formula  symmetry  system  method  remark  volume per atom [Å^3/atom]  lab value
PbSnSeTe  Amm2  +1% biaxial strain in the (010) plane  r2SCAN+rVV10  -  30.5  -
MgCdTe2  I-42d  -  LDA  -  32.4  -
Y4In2O  I4/mmm  -  HSE12  -  25.2  -
rutile NbO2  P42/mnm  at 2.5 GPa  HSE06  -  11.5  NbO2 (I41/a) at ambient pressure: volume = 11.68 Å³/atom (diffraction)
Zr<sub>2</sub>WN  P6<sub>3</sub>/mmc  -  PBEsol  -  15.6  -
LiCaCl<sub>3</sub>  R3c  -  PBEsol  -  22.6  -
ordered HgS<sub>0.75</sub>Se<sub>0.125</sub>Te<sub>0.125</sub>  R3m  -  PBEsol  -  26.8  -
TiAlSi  Cmcm  -  HSE12  -  14.7  -
Cs<sub>2</sub>TeBr<sub>4</sub>I<sub>2</sub>  C2/m  -  PBEsol  doubtful: it relaxed to a cell whose proportions differ from the given one's by over 8%  38.5  -
CaMg<sub>7</sub>O<sub>8</sub>  P3m1  -  optB88-vdW  -  12.8  -
AgCu2Al3  P-3m1  -  mBEEF  -  13.9  -
HfTiCu  I4mm  +3% uniaxial strain parallel to [100]  PET-OMat-S (machine-learned potential)  -  17.2  -
CsNaPdH2  I4mm  -  PBEsol  -  21.7  -
MoPt<sub>2</sub>Ni  P4/mmm  -  OFR2  -  13.9  -
W<sub>2</sub>CrSi<sub>2</sub>C<sub>5</sub>  P3m1  -  r2SCAN  -  11.5  -
Ru<sub>2</sub>Ga<sub>3</sub>  I4/mmm  -  SevenNet-l3i5 (machine-learned potential)  -  14.3  -
cubic BP  -  +1% uniaxial strain parallel to [110]  optPBE-vdW  -  12.0  unstrained BP (F-43m): volume = 11.68 Å³/atom (diffraction)
NiZnTe  P4/nmm  -  HISS  -  17.1  -
VIr<sub>2</sub>Rh  P4/mmm  under biaxial strain of -1% in the (110) plane  HSE06  -  13.3  -
Pb2SeTe  Pmm2  -  GFN1-xTB (tight binding)  -  29.0  -
Sr<sub>2</sub>HfS<sub>4</sub>  I4/mmm  -  PBEsol  -  25.1  -
KBrF  I4/mmm  -  optB88-vdW  -  23.7  -
ZrSiSb<sub>2</sub>  Amm2  -  r2SCAN  -  22.3  -
Mg<sub>3</sub>Hf<sub>2</sub>ZrPd<sub>6</sub>  Immm  -  PBEsol  -  16.8  -
ordered GaSb<sub>0.5</sub>P<sub>0.5</sub>  P-4m2  -  LDA  -  23.6  -
Y<sub>2</sub>GaSb<sub>4</sub>  P-4m2  -  PBEsol  -  26.1  -
ordered CdSn<sub>0.5</sub>Ge<sub>0.5</sub>As<sub>2</sub>  I-4  -  HSE06  -  26.8  -
SrAgBi  I41md  at 2 GPa  HSE06  -  30.4  SrAgBi (P63/mmc) at ambient pressure: volume = 29.10 Å³/atom (diffraction)
8H-ZnS  P63mc  at 12 GPa  PET-OMAD-S (machine-learned potential)  -  17.1  ZnS (8-layer polytype, P63mc) at ambient pressure: volume = 19.71 Å³/atom (diffraction)
Sr<sub>4</sub>GeTeI<sub>2</sub>  P2/m  -  PET-OMAD-S (machine-learned potential)  -  37.1  -
LiLuNiSn  F-43m  under biaxial strain of +1% in the (001) plane  PBEsol  -  16.4  -
trigonal BaSi2  P-3m1  at 2 GPa  MS2  -  24.4  BaSi2 (P-3m1) at ambient pressure: volume = 25.20 Å³/atom (diffraction)